Within SevenNet-l3i5 (machine-learned potential), Pb2SnRuO6 in P4/mmm is found to have a formation energy of -1.10 eV/atom.
Within PBEsol, Ga2 La1 O6 Y1 in P4/mmm is found to have a volume of 11.2 Å³/atom.
Within MACE-MPA-0 (machine-learned potential), Pb3ZrTi2O9 in Cmmm (at 3 GPa) is found to have a volume of 13.2 Å³/atom.
Within PBE, Ba1 Cr1 O2 in P4/mmm ((001) in-plane biaxial strain of -1%) is found to have a volume of 15.4 Å³/atom.
Within HSE06@PBE, Al3B3N4P2 in Amm2 is found to have a computed band gap of 1.64 eV.
rock-salt LuTe in Fm-3m was studied in PBE+D3(BJ), where its volume equals 26.5 Å³/atom. Experiment gives LuTe (Fm-3m) a volume of 26.48 Å³/atom (diffraction).
Si4 Ta3 Zr1 in Pm was studied in PET-OMAD-S (machine-learned potential), where its lowest optical phonon at the zone centre (negative if imaginary) equals 115.3 cm⁻¹.
zinc-blende InN was studied in PBEsol, where its energy relative to the wurtzite structure equals 10.86 meV/atom.
Within PBEsol, chalcopyrite CuGaSe2 in I-42d (+3% uniaxial strain along [110], other dimensions held) is found to have a uniaxial stress, positive in tension of 3.326 GPa.
ZnSnO3 in R3c (+1% biaxial strain in the (0001) plane) was studied in PBE (remark: without LO-TO splitting), where its highest zone-center phonon equals 629 cm-1.
Within PBE, cubic BaTiO3 ((001) in-plane biaxial strain of -0.8%) is found to have a volume of 12.9 Å³/atom. Experiment gives unstrained BaTiO3 (Pm-3m) a volume of 12.86 Å³/atom (diffraction).
Ta in Im-3m (P = 8 GPa) was studied in PBEsol, where its volume equals 17.1 Å³/atom. In experiments on Ta (Im-3m) at ambient pressure, the volume is 18.06 Å³/atom (diffraction).